We ran HSEsol on Ge5Sb3 [Pm-3m, cubic] and found that its theoretical energy gap is 0.00 eV.

We ran PET-MAD-S 1.6+D3(BJ) (machine-learned potential) on PtS2 [P6_3mc, hexagonal] and found that its average lattice thermal conductivity at room temperature is 130.1 W/(m·K), its κ_L (⊥ c, 300 K) is 192.4 W/(m·K), its c-axis κ_lat at room temperature is 5.653 W/(m·K) and its isotropic average of the lattice thermal conductivity tensor at room temperature in the absence of isotopic disorder is 139.2 W/(m·K). In experiments on PtS2 (P-3m1), the thermal conductivity is 85.6 W/(m K) (film, 4 nm, in the basal plane, 295 K, optothermal Raman).

We ran r2SCAN+rVV10 on BiCsF6K2 [R3, rhombohedral] and found that its volume is 20.9 Å³/atom.

When γ′-Ni3Al [Pm-3m] (-0.8% biaxial strain in the (001) plane) is calculated with HSE, the volume is 11.0 Å³/atom.